## RbPb2Br5 in I4/mcm
LDA results
calculated smallest direct band-gap energy Eg,dir: 2.89 eV
observed: optical gap = 3.47 eV (polarized optical absorption edge)